First-principles data

At the vdW-DF-cx level, NiAgCu4 in R-3m (remark: doubtful: it relaxed to a cell whose proportions differ from the given one's by over 8%) shows a mean density of states in a window of roughly ±0.2 eV centred on E_F of 0.471 states/eV per atom.
According to GGA-PBE, LaCoO2Te in Pmm2 has a magnetization M of 0.5 μB per atom.
At the vdW-DF-cx level, δ-TiCu in P4/mmm shows a minimum optical phonon frequency ω_min at the Γ point (imaginary modes negative) of 200.9 1/cm.
At the r²SCAN level, SrYNiO4 in Pnma shows a magnetization M of 0.1 μB per atom.
At the r²SCAN level, Sc2GaN3 in P-3m1 (under biaxial strain of -1.2% in the (0001) plane) shows a lattice parameter a of 3.098 Å, a lattice parameter c of 7.578 Å, a density ρ of 5.316 g/cm^3, a ⟨d_NN⟩ of 2.178 Å, a d_min(Sc–first shell) of 2.204 Å and a distance from Sc to its farthest first-shell neighbor of 2.221 Å.
At the PET-OMat-S+D3(BJ) (machine-learned potential) level, In2SbI in P63mc shows a single-crystal elastic constant C44 of 3.95 GPa and a Poisson's ratio (Hill) of 0.307.
According to PBE+D3(BJ), VW2NbS8 in Pmm2 (under biaxial strain of +1.6% in the (010) plane) has a magnetization M of 0.1 μB per atom.
At the GGA-PBEsol level, PtNi5Al2 in R-3m (at 6 GPa) shows a mean atomic volume of 11 Å³ per atom.
According to GGA-PBEsol, ordered Hf0.25Ti0.75Si in Pm (+1.2% [001] uniaxial strain) has a mean density of states in a window of roughly ±0.2 eV centred on E_F of 0.295 states/eV per atom, a strain energy per atom of 1.124 meV atom⁻¹ and a uniaxial normal stress (compression negative) of 2.087 GPa.
At the GGA-PBEsol level, PbCaTi2O6 in P4/mmm (at 3 GPa) shows a change in cell volume of -1.516 %.
At the GGA-PBEsol level, SiGe2N4 in P21/m (+2% biaxial strain in the (010) plane) shows a distance from Ge to its farthest first-shell neighbor of 1.882 Å and a perpendicular strain ε_⊥ along the (010) normal of -0.798 %.
At the WC level, Na2HgO2 in I4/mmm (+2.4% biaxial strain in the (001) plane, other dimensions held) (remark: doubtful) shows a m_h* (harmonic average over directions) of 2.070 m_e.
At the DFT-LDA level, InAlO3 in I4/mcm (remark: doubtful) shows a m_h* (harmonic average over directions) of 2.393 m_e.
At the MS2 level, YScInN3 in Imm2 shows a calculated band gap E_g of 1.4 eV.
At the GGA-PBEsol level, RuNiAl2 in P4/mmm (+2% biaxial strain in the (110) plane) shows a mean atomic volume of 13 Å³ per atom.
According to r²SCAN, ordered Ge0.5Si0.5O2 in F-43m (keeping the SnSiO4 lattice) has a ⟨d_NN⟩ of 1.714 Å and an avg. NN distance at the Ge site (4 neighbors) of 1.821 Å.
According to PET-OMat-S (machine-learned potential), LaAsTe in Pnma has a mean atomic volume of 29 Å³ per atom. In the lab, it shows a volume of 28.05 Å³/atom (153 K, diffraction).
At the GGA-PBE level, NaBiO2 in P4mm (at a pressure of 5 GPa) shows a lattice parameter a of 4.092 Å, a lattice parameter c of 3.456 Å, a density ρ of 7.575 g/cm^3, a ⟨d_NN⟩ of 2.241 Å, a d_min(Na–first shell) of 2.285 Å and a distance from Na to its farthest first-shell neighbor of 2.285 Å.
According to r²SCAN, ordered Ta0.4Nb0.6N in C2/m has a ΔE_f of -1.1 eV per atom.
According to PET-OMAD-S (machine-learned potential), ordered InAs0.5Sb0.5 in P3m1 (at a pressure of 4.5 GPa) (remark: without LO-TO splitting) has a top zone-centre optical mode of 224 1/cm.
According to EAM (force field), ordered W0.5Mo0.5 in Cmmm (+2% biaxial strain parallel to (100), zero out-of-plane strain) has a strain energy per atom of 26.13 meV atom⁻¹ and an average in-plane normal stress (+ tensile, − compressive) of 12.64 GPa.
At the optB86b-vdW level, ordered Sn0.2Ge0.4Si0.4 in Cm shows a calculated smallest direct gap of 0.537 eV.
At the PBE+U level, weberite-type Na2NiCrF7 shows a largest atomic spin magnetic moment of 2.930 μB.
At the GGA-PBE level, a nanosheet of MoReS4 (isotropic in-plane strain of +0.8%) shows a ⟨d_NN⟩ of 2.397 Å, a distance between the outermost atomic planes of 3.223 Å, a d_min(Mo–first shell) of 2.405 Å and a distance from Mo to its farthest first-shell neighbor of 2.467 Å.